DFT results

- MgB12H9 (P1): r2SCAN meta-GGA shear modulus 15 GPa, Young's modulus 37 GPa
- FeSn2Ge (P42/mnm, #136): r2SCAN meta-GGA largest atomic moment 2.57 μB, magnetisation 0.35 T, size of the spin polarisation at Fermi level 12 %, lead of parallel spins over the best other order 125 meV per magnetic atom
- WO3(N2O4) (Imm2, #44): r2SCAN+rVV10 formation energy -0.9 eV/atom
- copper oxysulfate (C2/c, #15): r2SCAN+U density 4.60 g/cm³, energy above competing phases 42 meV/atom [measured: Cu2O(SO4) (dolerophanite, C2/m): density = 4.17 g/cm³]
- rubidium metaphosphate (Cmcm, #63): the RPA on two polymorphs correction by the RPA to the energy above the start 0.0 meV per atom, energy above the start by the RPA 0.0 meV per atom, lowering by the RPA of the energy above the start 0.0 meV per atom
- NiTe (P4/nmm): r2SCAN meta-GGA magnetisation μ0M in r2SCAN 0.00 T
- Be13Si3B6C2 (P1, #1): r2SCAN meta-GGA volume 8 Å³/atom
- Ni3Pd13Te2 (P4/mmm): r2SCAN meta-GGA largest atomic moment 1.38 μB, magnetisation 0.07 T, size of the spin polarisation at Fermi level 9 %
- MgB4 (Pnma): r2SCAN meta-GGA volume 9 Å³/atom [measured: volume = 9.04 Å³/atom (diffraction)]
- molybdenum monocarbide (102) (Amm2, #38): r2SCAN meta-GGA surface energy 3.5 J/m2
- SrI2 (Pbca): r2SCAN meta-GGA magnetic moment 0.0 μB/atom
- GdSc3O6 (Pc, #7): r2SCAN meta-GGA (remark: the magnetic order is undecided) largest atomic moment 6.85 μB, lead of parallel spins over the best other order -2 meV per magnetic atom
- YCoSi2 (10-14) (R-3m, #166), no spin: r2SCAN meta-GGA surface energy 1.4 J/m2
- GeTeS (P-3m1): r2SCAN+rVV10 formation energy 0.0 eV/atom
- CuAl2SiTe6 (C2, #5): r2SCAN+rVV10 volume 30 Å³/atom
- AlBN2 (I-42d): r2SCAN meta-GGA density 3.43 g/cm³, energy above competing phases 275 meV/atom, cohesive energy 6.07 eV/atom
- β-lead(II) oxide: r2SCAN+rVV10 magnetic moment 0.0 μB/atom
- NiPd2Se (Cmcm), (201) surface, no spin: r2SCAN meta-GGA work function 4.9 eV
- ZrTa2C2 (R3m): r2SCAN meta-GGA volume 14 Å³/atom
- Ba3ZrO5 (P4/nmm, #129): r2SCAN meta-GGA formation energy -3.2 eV/atom
- PbMgCd4O2(OH)6F4 (Pm, #6): r2SCAN+rVV10 shear modulus 33 GPa, Young's modulus 88 GPa
- Sc8As2S15 (P-1, #2), no spin: r2SCAN+rVV10 computed band gap 1.2 eV
- Ti3MoN5 (P21/m, #11): r2SCAN meta-GGA density 5.78 g/cm³, cohesive energy 6.20 eV/atom, states at Fermi level 0.22 per eV per atom
- AuSnF3 (P21/m): r2SCAN+rVV10 density 7.95 g/cm³, energy above competing phases 221 meV/atom, cohesive energy 3.88 eV/atom
- MnO2 (I4/m): HSE06 hybrid DFT computed least direct gap 3.12 eV [measured: MnO2 (pyrolusite, P42/mnm): band gap = 0.25 eV]
- rhodium: r2SCAN meta-GGA bulk modulus 283 GPa [measured: bulk modulus = 266.5 GPa (300 K)]
- Ti5Ge4 (Pnma, #62): PBEsol+DMFT at 600 K with a fixed double counting, paramagnetic paramagnet's gap by DMFT 0.0 eV, mass enhancement by DMFT 1.20, electronic heat capacity coefficient γ by DMFT, per formula unit 14.3 mJ/(mol K²), largest instantaneous local moment along one axis by DMFT 1.65 μB, paramagnet's largest lasting local moment along one axis by DMFT 0.10 μB
- TiMoCo2Ge2 (111) (I-42d, #122), no spin: r2SCAN+rVV10 (remark: may be polar) surface energy 2.8 J/m2
- BaY2SnSe6 (P21/m): r2SCAN meta-GGA magnetic moment 0.0 μB/atom
- CsPbVSe4 (P212121): r2SCAN+rVV10 magnetic moment 0.0 μB/atom
- LiSi2N3 (Cc, #9): r2SCAN meta-GGA bulk modulus 178 GPa
- Ag4TaSb3O12 (R3m, #160): r2SCAN meta-GGA magnetic moment 0.0 μB/atom